Simulation summary

BaAg2SnSe4 (I222), (010) surface, 3.9 Å film / HSE06@PBE / computed minimum vertical band gap 2.830 eV
CsCl-type CoFe(1 1 0) slab, film thickness 6.0 Å / GGA-PBE (remark: doubtful) / density of electronic states g(E) within roughly 0.2 eV on either side of the Fermi level 0.802 states/eV per atom
Ga₅P₂As₃ (Cm), neutral As vacancy defect (Vac_{As}) (site 1 of 2), periodic cell with 30 atoms / r²SCAN (remark: doubtful: the moment doesn't fit the electron count, so bands are partly filled on this k-mesh) / total spin magnetic moment of the cell 0.885 μB / largest local spin magnetic moment μ_spin 0.194 μB
Zr3Ti2N5 (C2/m), (100) surface, 14.2 Å film / GGA-PBEsol (remark: doubtful: it includes the strain energy of another functional's geometry) / surface formation energy 1.99 J/m^2
In₂AlGaP₃As (Pm) / MACE-MPA-0+D3(BJ) (machine-learned potential) / volume per atom 23.6 Å³/atom
ZnCd₃Te₂Se₂ (Cmm2) / GGA-PBEsol / electron effective mass 0.06 m_0
hexagonal close-packed Lu(0001) slab, film thickness 13.7 Å / GGA-PBE / density of electronic states g(E) within roughly 0.2 eV on either side of the Fermi level 2.305 states/eV per atom
Hf₄TiC₂N₃ (Cm), substitutional Bi impurity at the Hf site (Bi_{Hf}) (site 2 of 4), 1 out of 12 / r²SCAN / cell length a 5.602 Å / b 3.234 Å / c 13.25 Å / average of the 6 shortest interatomic distances from the doping site 2.447 Å / relative variation of the volume per atom 2.659 %
MnPSeS2, sheet / GGA-PBE (remark: not the ground state) / total magnetic moment per atom 0.92 μB per atom
Sr₃P₄(0 1 0) slab (Fdd2), film thickness 12.9 Å / r²SCAN / conduction band minimum below the vacuum level 2.20 eV
SnSi₂ (Imm2) / DFT-LDA / computed minimum vertical band gap 0.582 eV
NiW(1 1 0) slab (P4/mmm), film thickness 9.4 Å / GGA-PBEsol / density of electronic states g(E) within roughly 0.2 eV on either side of the Fermi level 0.901 states/eV per atom
Cs₂PbSnI₅Br (Pmmm) / GGA-PBEsol (remark: doubtful: the cell and its end members may not have kept one structure) / E_mix (ref. Cs₂PbSnBr₆ and Cs₂PbSnI₆, both P4/mmm) 12.72 meV per atom
t-HfO₂(1 0 0) slab, film thickness 3.6 Å / GGA-PBEsol (remark: doubtful) / average nearest-neighbour interatomic distance 1.988 Å / minimum distance between any two atoms 1.988 Å
HgZnS₂ (P3m1), substitutional Sb impurity at the Hg site (Sb_{Hg}) (site 2 of 3), 1 out of 9 / DFT-LDA (remark: doubtful: it includes the strain energy of another functional's geometry) / energy of substitution 1.40 eV
TaMoS₄ (Pm), freestanding sheet, layer count 2 / r²SCAN / WF 6.15 eV
WMoSTe3 (P3m1), neutral Te vacancy (site 2 of 3), 24-atom cell, from the pure elements / rev-vdW-DF2 / E_form 2.45 eV
PtCdPb, (110)-oriented film, ~9 Å thick, outermost Cd replaced by Ag / GGA-PBEsol / WF 4.49 eV
Sn₃SeTe₂(11-20) slab (P-3m1), film thickness 8.7 Å / GGA-PBEsol / average nearest-neighbour interatomic distance 2.862 Å / film thickness measured between the outermost atomic centers 6.739 Å / minimum distance between any two atoms 2.758 Å
HgSbAsO₆ (P312) / GW (G0W0 from PBE) / computed Eg 1.46 eV
SnGeSi₂O₈ (C2) / DFT-LDA / electron effective mass 0.54 m_0
delta-TiH₂ (Fm-3m) / PET-OMAD-S (machine-learned potential) / formation energy per atom -0.60 eV atom⁻¹ [measured: formation enthalpy -144.4 kJ/mol, or -0.4987 eV/atom (powder, experimental value quoted from a compilation)]
RuNiGe₂(0 1 0) slab (Pmc2₁), film thickness 12.3 Å / r²SCAN / WF 4.30 eV
LaAgHf₂O₆ (Pmn2₁), substitutional N impurity at the O site (N_{O}) (site 3 of 4), 1 out of 24 / GGA-PBE / energy of substitution 4.90 eV